First-principles data

La2SiO5 (space group C2/c) by PBEsol (remark: without LO-TO splitting) => maximum zone-center phonon frequency (no LO-TO splitting) 921 cm^-1
CH4As2Te (space group P21/c) by r²SCAN-L (remark: doubtful: it includes the strain energy of another functional's geometry) => ΔH_f 0.46 eV atom⁻¹
Ag3CuAl4 (space group Pmmm) by r2SCAN => R(589 nm) 80.06 %, index of refraction at 589 nm 1.334, optical extinction coefficient at a wavelength of 589 nm 4.617, optical extinction coefficient at a wavelength of 193 nm 1.670
Sr2OsBiO6 (space group R-3) by r2SCAN => ρ_calc 7.643 g/cc, average distance from each atom to its closest neighbor 2.120 angstrom, lattice parameter a 5.999 angstrom, c-axis length 14.02 angstrom
TaVPt8 (space group Cmmm) by HSE06 => ΔH_f -0.43 eV atom⁻¹
fluorite-type SiO2 by MACE-MPA-0 (machine-learned potential) => volume per atom 8.0 A^3/atom; vs experiment: SiO2 (P3221): volume 12.55 Å³/atom (diffraction)
CoAu3Ta4 (space group P-3m1) by LDA => volume per atom 18.2 A^3/atom
CaCu (space group P63/mmc), on the lattice of SrCu by HSEsol => calculated band gap 0.00 eV
SnSeO (space group P31) by r2SCAN => volume per atom 25.3 A^3/atom
BaMgAu2As2 (space group P-3m1) by PBEsol => ΔH_f -0.66 eV atom⁻¹
ordered Ba0.5Sr0.5Nb2O6 (space group P2/m), -1.2% biaxial strain in the (100) plane by LAK => calculated band gap 3.35 eV; vs experiment: unstrained Ba0.5Sr0.5Nb2O6 (alloy, P4bm): optical gap 3.4 eV (indirect, with tail to 2.6 eV, photoelectrolysis quantum efficiency)
Pd2Zn3 (space group P-3m1), +2% biaxial strain in the (0001) plane by PBEsol => electronic density of states near the Fermi level (within about 0.2 eV) 0.369 states/eV per atom, energy relative to the unstrained structure 6.917 meV/atom, mean biaxial stress (tension positive) 3.969 GPa
Ta3Cr2 (space group I4/mmm) by HSE06 => electronic density of states near the Fermi level (within about 0.2 eV) 0.832 states/eV per atom
ZrMoSiC3 (space group P3m1) by PET-OMat-S (machine-learned potential) => lowest zone-center optical phonon frequency (negative if imaginary) 48.63 cm^-1
Pb3S2Te (space group Immm) by r²SCAN-L => hole effective mass (harmonic mean over directions) 0.148 m_0
MnS6F2 (space group C2/m), -2.4% biaxial strain in the (010) plane by M11 => magnetic moment per atom 0.56 μ_B/atom
CuBiO2 (space group P21/m) by r²SCAN+D3(BJ) => bulk modulus B 57 GPa
RuPt (space group Pm-3m), on the lattice of RuAl by PET-OMAD-S (machine-learned potential) => C11 235.9 GPa, C12 543.8 GPa, C44 288.8 GPa
WTiSSe2Te (space group P3m1) by rev-vdW-DF2 => electronic density of states near the Fermi level (within about 0.4 eV) 0.447 states/eV per atom
Ba2CdSeO6 (space group Fm-3m) by SCAN => calculated band gap 0.32 eV
C10H4N2S2 (space group P21/c), +2% biaxial strain in the (010) plane by r²SCAN+D3(BJ) => lattice parameter a 3.897 angstrom, b-axis length 9.578 angstrom, c-axis length 12.02 angstrom, ρ_calc 1.602 g/cc, average distance from each atom to its closest neighbor 1.238 angstrom, minimum first-shell coordination distance d_min of S 1.707 angstrom; vs experiment: C10H4N2S2 (P21/c): a = 3.908, b = 9.883, c = 12.009 Å (single crystal, 293 K, single-crystal X-ray diffraction, on the paper's own axes)
USb2 (space group P4/nmm), +1.5% uniaxial strain along [100] by PBEsol => volume per atom 25.7 A^3/atom; vs experiment: unstrained USb2 (P4/nmm): volume 26.59 Å³/atom (diffraction)
Mg4PtPdGe2 (space group P-6m2) by PET-OMat-S (machine-learned potential) => bulk modulus B 82 GPa
A15 Nb3Pt by r2SCAN => Poisson's ratio ν_H in the Hill approximation 0.321, isotropic aggregate V_P 5.425 km s⁻¹, v_t (polycrystal) 2.785 km s⁻¹, Debye temperature Θ_D from the average sound velocity 359.4 K
CaPtP6 (space group C2/m) by MS2 (remark: doubtful: it includes the strain energy of another functional's geometry) => ΔH_f -0.43 eV atom⁻¹
ordered Cd0.25Hg0.75S0.25Te0.75 (space group Amm2) by HSE06 => volume per atom 33.0 A^3/atom
Cu7S5SeTe (space group R3m), at 9 GPa by r2SCAN => electronic density of states near the Fermi level (within about 0.4 eV) 0.645 states/eV per atom
BaTeWO6 (space group P3) by PET-OMat-S (machine-learned potential) => volume per atom 17.2 A^3/atom
BaGe4O9 (space group P321), +1.6% biaxial strain in the (11-20) plane by r2SCAN => lattice parameter a 11.75 angstrom, c-axis length 4.831 angstrom, ρ_calc 5.005 g/cc, average distance from each atom to its closest neighbor 1.836 angstrom, minimum first-shell coordination distance d_min of Ge 1.745 angstrom, maximum first-shell bond length around germanium 1.916 angstrom; vs experiment: unstrained BaGe4O9 (P321): a = 11.61, c = 4.74 Å (X-ray powder diffraction); unstrained BaGe4O9 (hexagonal): density 5.09 g/cm³
TiRh4Zn2Ge (space group P4/mmm), +2% biaxial strain in the (001) plane by MGGAC => electronic density of states near the Fermi level (within about 0.2 eV) 0.330 states/eV per atom
calcium ferrite-type CaAl2O4 (space group Pnma), at 8 GPa by r2SCAN => average electron effective mass 0.85 m_0
AlNbO4 (space group P21212) by SevenNet-l3i5 (machine-learned potential) (remark: without LO-TO splitting) => maximum zone-center phonon frequency (no LO-TO splitting) 790 cm^-1